Heusler MnCo2Si in Fm-3m, +1.5% biaxial strain in the (110) plane by SCAN => net magnetic moment μ 1.25 μ_B/atom; vs lab value: unstrained MnCo2Si (L2_1 full Heusler, Fm-3m): saturation moment per atom 1.268 μB (4 K, neutron diffraction)
MnSnF6 in P-1 by HSE (remark: not the ground state) => net magnetic moment μ 0.62 μ_B/atom
LaCo2Sb2 in Fmmm by HSE12s (remark: doubtful: it relaxed to a cell whose proportions differ from the given one's by over 8%) => net magnetic moment μ 0.81 μ_B/atom
Gd4O4SeS in C2/m by PBEsol+SOC => net magnetic moment μ 2.78 μ_B/atom
TiBiS2 in P-6m2, on the lattice of TiBiSe2 by HSE => net magnetic moment μ 0.24 μ_B/atom
MoCo2 in Immm, +2% biaxial strain in the (001) plane by r2SCAN+rVV10 => net magnetic moment μ 0.84 μ_B/atom
TiZrVSe6 in R3, on the lattice of TiZrSnSe6 by r²SCAN => net magnetic moment μ 0.13 μ_B/atom
MnAu5 in P-62m, +6.75% shear strain between [0001] and [1-100] by r²SCAN => net magnetic moment μ 0.76 μ_B/atom
GdCuMnGe2 in I-4m2, -3.6% biaxial strain in the (100) plane by HISS => net magnetic moment μ 2.25 μ_B/atom
ZrIrCoAl in F-43m, -1.2% biaxial strain in the (001) plane by r²SCAN => net magnetic moment μ 0.25 μ_B/atom
Ru2Co in C2/c by GGA-PBEsol => net magnetic moment μ 0.09 μ_B/atom
Mo3Rh2Co in P-6m2 by SCAN => net magnetic moment μ 0.17 μ_B/atom